Computed values

| Crystal | Space group | System | Functional | Result | experiment |
|---|---|---|---|---|---|
| VCr2Te4 | C2/m | - | r2SCAN+DMFT at 600 K with a fixed double counting, paramagnetic | theoretical paramagnetic-phase band gap from dynamical mean-field theory 0.0 eV; equal-time local moment from DMFT 3.56 Bohr magnetons; DMFT local moment m_loc on long timescales 3.35 Bohr magnetons | - |
| Co2MgSc3 | P4/mmm | - | r2SCAN | theoretical energy gap 0.0 eV | - |
| In2Ba3O6 | I4/mmm | light: lamp, lifetime: 1, gap: G0W0, bands: semilocal | AMSET (on r2SCAN's bands) | electron drift mobility in the PV cell 37.0 cm²/(V s); hole drift mobility in the PV cell 9.0 cm²/(V s) | - |
| Co2Fe8Si | C2/m | - | r2SCAN | density 7.80 g/cc; signed distance to the hull of all other phases (positive above) 53 meV per atom; E_coh 4.80 eV atom⁻¹; DOS at the Fermi level 0.46 per eV per atom | - |
| ordered Ga0.5Al0.5Bi | I-42d | - | r2SCAN+rVV10 | theoretical energy gap 0.0 eV | - |
| NaN3 | R-3m | (01-12) surface | r2SCAN | surface formation energy 0.2 J m-2 | - |
| BiTh2N2 | I4/mmm | - | r2SCAN | bulk modulus K 74 GPa | - |
| Al3Ni2La | Cmcm | - | r2SCAN | atomic volume 17 Å^3/atom | volume = 17.06 Å³/atom (diffraction) |
| MnPbF6 | Fm-3m | - | HSE06 | theoretical energy gap 4.0 eV | - |
| CrPtSbO6 | P4_2nm | - | r2SCAN+U | modulus of rigidity 102 GPa; Young's modulus 267 GPa | - |
| GeVO4 | I4_1md | - | spin-polarised G0W0@HSE06 | separation between the conduction band edge and the lowest unoccupied d level in G₀W₀ starting from HSE06 0.00 eV | - |
| Rh8V | I4/mmm | (211) surface plane | r2SCAN | surface formation energy 2.6 J m-2 | - |
| CuSr2O4 | I4/mmm | - | r2SCAN | bulk modulus K 121 GPa | - |
| FeZn6 | Fm-3m | - | r2SCAN | bulk modulus K 95 GPa | - |
| zinc cyanamide | I-42d | - | r2SCAN | E_form -0.1 eV atom⁻¹ | - |
| hafnium pyrovanadate | Pa-3 | - | r2SCAN+U | magnetic moment per atom 0.0 Bohr magnetons per atom | - |